monoclinic Ba₂CaSe₄Sr (space group P2/m), arsenic-on-selenium substitution (As_Se) (next to 3 Ba, 2 Ca and 1 Sr), 1 in 24 by HSE06 => calculated widest band gap in the vicinity of the Fermi level 1.170 eV, calculated occupied-unoccupied gap 1.111 eV, total spin magnetic moment of the cell 1 Bohr magnetons
orthorhombic ordered In₀.₂₅Ga₀.₇₅As (space group Pmm2) by DD-RSH-CAM => calculated widest band gap in the vicinity of the Fermi level 0.972 eV, calculated occupied-unoccupied gap 0.972 eV; vs measured: In0.25Ga0.75As (alloy, F-43m): band gap 1.18 eV (film, strained on GaAs, optical measurement)
chalcopyrite AlCuSe₂ by HSE06 => calculated widest band gap in the vicinity of the Fermi level 2.302 eV, calculated occupied-unoccupied gap 2.302 eV; vs measured: band gap 2.67 eV (chalcopyrite)
α-KLuO₈W₂, neutral lutetium vacancy (V_Lu), 48-atom cell by PBEsol => calculated widest band gap in the vicinity of the Fermi level 2.687 eV, calculated occupied-unoccupied gap 0.000 eV
tetragonal CaO₄W (space group I4₁/amd) by HSE06 => calculated widest band gap in the vicinity of the Fermi level 6.119 eV, calculated occupied-unoccupied gap 6.119 eV
Hg3STe2 (space group C2) by HSE06 => calculated widest band gap in the vicinity of the Fermi level 1.575 eV, calculated occupied-unoccupied gap 1.575 eV
h-InO₃Y, copper-on-indium substitution (Cu_In), 1 in 6 by HSE06 => calculated widest band gap in the vicinity of the Fermi level 2.139 eV, calculated occupied-unoccupied gap 2.139 eV; vs measured: undoped InO3Y (P63cm): band gap 3.8 eV (powder, diffuse reflectance edge)
orthorhombic O₅Sc₂Ti (space group Cmc2₁), hafnium-on-scandium substitution (Hf_Sc) (site 1 of 2), 1 in 12 by DD-RSH-CAM (remark: doubtful) => calculated widest band gap in the vicinity of the Fermi level 3.346 eV
rhombohedral MoO₆Sr₃ (space group R-3), neutral strontium self-interstitial (Srᵢ), 40-atom cell by r²SCAN => calculated widest band gap in the vicinity of the Fermi level 2.309 eV, calculated occupied-unoccupied gap 0.395 eV
triclinic BiO₅SrV (space group P-1), fluorine-on-oxygen substitution (F_O) (site 3 of 5), 1 in 20 by DD-r2SCANH => calculated widest band gap in the vicinity of the Fermi level 3.569 eV, calculated occupied-unoccupied gap 3.569 eV, total spin magnetic moment of the cell 1 Bohr magnetons, maximum spin magnetic moment on a single atom 0.769 Bohr magnetons
InGa7P6As2 (space group Cm), Al substituting for Ga (site 4 of 7), 14.3% Al by PBEsol => calculated widest band gap in the vicinity of the Fermi level 1.146 eV, calculated occupied-unoccupied gap 1.146 eV
skippenite (Bi₂Se₂Te), molybdenum-on-bismuth substitution (Mo_Bi), 1 in 14 by r2SCAN+rVV10 => calculated widest band gap in the vicinity of the Fermi level 0.739 eV, calculated occupied-unoccupied gap 0.739 eV; vs measured: undoped Bi2Se2Te (alloy, R-3m): band gap 0.25 eV (ARPES at 10-80 K)